Task: estimate the optB86b-vdW result for B2 ScCu (110) [Pm-3m, #221] (13.8 Å film) (remark: doubtful: it includes the strain energy of another functional's geometry).
Answer: surface energy 1.50 J/m²

Task: estimate the PBEsol result for the (11-20) surface of GaN [R-3m] (6.3 Å film).
Answer: electron affinity 3.69 eV
As measured, GaN (P63mc) has an electron affinity of 4.1 eV (n-type).

Q: What does PBEsol give for Au substituting for Pt (site 1 of 2) in WMoPt2 [Pmm2] (25% Au)?
A: The lattice constant a is 2.737 Å, the lattice constant b is 4.492 Å, the lattice constant c is 4.940 Å, the mean distance from the doped site to its 12 nearest neighbours is 2.787 Å and the change in volume per atom is 1.512 %.

Q: What does PBEsol give for a neutral titanium-on-zirconium antisite in HfZrTiN<sub>3</sub> [P3m1, #156] (under +1.5% of biaxial strain in the (0001) plane, 24-atom cell)?
A: The mean outward shift of the defect site's first shell of neighbours is -0.050 Å and the largest shift of a host atom is 0.064 Å.

Q: What does PBE0@PBE give for GaAl3O6 [R3]?
A: The calculated widest gap near the Fermi level is 7.514 eV and the calculated gap between filled and empty levels is 7.514 eV.
In the lab, GaAl3O6 (alloy, R-3c) shows a band gap of 7.88 eV (film, XPS energy-loss onset).

Task: estimate the PBE result for L10 MnGa (110) (13.4 Å film).
Answer: density of states within about 0.2 eV of the Fermi level 0.621 states/eV per atom, spin polarisation near the Fermi level -14.17 % and largest spin moment on one atom 3.168 μB

Task: estimate the HSE06+D3(BJ)-ATM result for ordered AlP<sub>0.2</sub>As<sub>0.6</sub>Sb<sub>0.2</sub> [R3m, #160].
Answer: calculated widest gap near the Fermi level 1.190 eV and calculated gap between filled and empty levels 1.190 eV

Q: What does PBE give for anti-ThCr2Si2-type La<sub>2</sub>BiO<sub>2</sub> (101) (7.7 Å film)?
A: The density of states within about 0.2 eV of the Fermi level is 0.339 states/eV per atom.

Task: estimate the PBEsol result for ordered Zr<sub>0.5</sub>Ti<sub>0.5</sub>O<sub>2</sub> (100) [I-4m2, #119] (3.9 Å film).
Answer: ionization potential 7.20 eV

Q: What does PBE give for MnSbS<sub>2</sub>Br (010) [C2/m, #12] (3.8 Å film)?
A: The net magnetic moment is 1.00 μB per atom.

Task: estimate the PET-OMat-S (machine-learned potential) result for a neutral iodine self-interstitial in LiPbOI [C2/m, #12] (24-atom cell, from the pure elements).
Answer: formation energy 0.82 eV

Q: What does PBEsol give for Pb substituting for Sc in h-ScN [P63/mmc] (1 in 16)?
A: The lattice constant a is 3.714 Å, the lattice constant c is 4.491 Å, the mean distance from the doped site to its 5 nearest neighbours is 2.324 Å and the change in volume per atom is 2.130 %.

Q: What does optB86b-vdW give for PtAgCuZn (110) [Pmm2, #25] (4.5 Å film) (remark: doubtful: the k-mesh, or the interpolation on it, may be too coarse)?
A: The work function is 5.00 eV.

Task: estimate the PBE result for NiAl<sub>5</sub> (100) [C2/m, #12] (13.3 Å film).
Answer: surface energy 0.80 J/m²

Task: estimate the PBEsol result for zincblende InBi (110) (7.1 Å film).
Answer: work function 4.19 eV

Task: estimate the r²SCAN+D3(BJ) result for a sheet of Ga2AsI [Cm] (2 layers).
Answer: density of states within about 0.2 eV of the Fermi level 0.118 states/eV per atom

Task: estimate the PBE+D3(BJ) result for a neutral tellurium-on-indium antisite in ordered In<sub>0.25</sub>Ga<sub>0.75</sub>Te [P3m1, #156] (32-atom cell, from the pure elements).
Answer: formation energy 1.65 eV

Q: What does AM05 give for the (110) surface plane of orthorhombic Bi1 Nb1 Te4 [Imma] (11.4 Å thin film) (remark: doubtful: it includes the strain energy of another functional's geometry)?
A: The surface energy is 0.21 J/m².

Task: estimate the PBE result for the (11-20) surface of LiNbO2 [P63/mmc] (4.3 Å film).
Answer: work function 2.88 eV

Q: What does HSE06 give for a two-dimensional (2D) nanosheet of PtS<sub>2</sub> [P-3m1, #164] (3 layers)?
A: The calculated band gap is 1.11 eV.
In experiments on PtS2 (1T layered, P-3m1), the band gap is 1.03 eV (few layers, film, 3.8 nm, 77 K, STS).

Q: What does rev-vdW-DF2 give for silicon incorporated on the gallium sublattice (site 1 of 4) in 4H-GaSe (4.17% Si)?
A: The calculated widest gap near the Fermi level is 0.476 eV and the calculated gap between filled and empty levels is 0.000 eV.
When GaSe (P63mc) is measured, the band gap is 3.5 eV (film, 1 layer, 77 K, scanning tunnelling spectroscopy).

Task: estimate the SevenNet-0 (machine-learned potential) result for ordered CuAl<sub>0.5</sub>In<sub>0.5</sub>SnO<sub>4</sub> [C2/m, #12].
Answer: shear modulus (Hill average) 24.84 GPa, Young's modulus (Hill average) 69.98 GPa, highest zone-centre vibration of the computed cell 572.9 cm⁻¹ and energy of mixing from CuInSnO4 and CuAlSnO4 in the Imma structure 9.608 meV/atom

Task: estimate the PBEsol result for Pb<sub>3</sub>S<sub>2</sub>Se [P-3m1, #164].
Answer: elastic constant C44 50.36 GPa, Poisson's ratio (Hill average) 0.267, longitudinal speed of sound in a polycrystal 3.553 km/s, transverse speed of sound in a polycrystal 2.004 km/s and elastic Debye temperature 222.8 K

Task: estimate the PBEsol result for Bi substituting for Ti in layered LiTiO2 [R-3m] (25% Bi).
Answer: lattice constant a 3.066 Å, lattice constant c 14.86 Å, mean distance from the doped site to its 6 nearest neighbours 2.282 Å and change in volume per atom 13.86 %